Calculated properties

Calculations on CdIn2GeAs4 [I-42m, #121] with MACE-MPA-0+D3(BJ) (machine-learned potential) yield an enthalpy of formation of -0.11 eV atom⁻¹. Calculations on ordered W0.25Mo0.75Se1.5Te0.5 [Cm, #8] with r²SCAN+rVV10 yield a cell parameter a of 27.58 Å, a lattice constant b of 3.363 Å and a lattice parameter c of 5.814 Å. Calculations on the (110) surface of Fe4Ge [I4/m, #87] (13.1 Å thick film) with PBEsol yield a mean nearest-neighbour distance of 2.410 Å, a height difference between the highest and lowest nuclei in the film of 12.15 Å and a smallest interatomic separation of 2.341 Å. With PBEsol, we obtain for the (0001) surface of Fe2Co2Ge [R-3m, #166] (4.1 Å thick film) a density of states within about 0.2 eV of the Fermi energy of 0.659 states/eV per atom, a spin polarisation in the vicinity of the Fermi level of 7.76 % and a maximum atom-resolved spin moment of 2.910 Bohr magnetons. With r2SCAN, we obtain for Hf2TiPd4As4 [Pm, #6] a calculated occupied-unoccupied gap of 0.000 eV. With BEEF-vdW, we obtain for ordered ZnS0.8Se0.2 [I-4, #82] a hole effective mass (harmonic mean over directions) of 0.358 m_e. With r2SCAN, we obtain for Ta4Ru [C2/m, #12] a volume of 16.9 Å^3/atom. With PBEsol+DMFT, we obtain for Sc5FeZn4 [P4/mmm] a largest local d moment surviving at long times in the paramagnet of 0.219 Bohr magnetons, a largest instantaneous d-shell magnetic moment of 1.685 Bohr magnetons and a quasiparticle mass renormalization of 1.040. With GW (G0W0 from r²SCAN), we obtain for B20 RuSi a calculated maximum gap around the Fermi energy of 0.434 eV and a calculated occupied-unoccupied gap of 0.434 eV. Experimentally, it has a band gap of 0.31 eV (activated resistivity). Calculations on an atomically thin sheet of rhombohedral CrCl3 [R-3, #148] (N = 2 layers) with vdW-DF-cx yield a maximum atom-resolved spin moment of 2.955 Bohr magnetons. Calculations on the (110) surface of Hf2Zr2TiN5 [I4mm] (6.7 Å film) with HSE06 (remark: doubtful: it includes the strain energy of another functional's geometry) yield a surface energy per unit area of 1.46 J/m2. Calculations on Cd substituting for Ga (site 1 of 2) in Ga3AlSb4 [P-4m2] (1 in 12) with LDA yield a calculated occupied-unoccupied gap of 0.000 eV.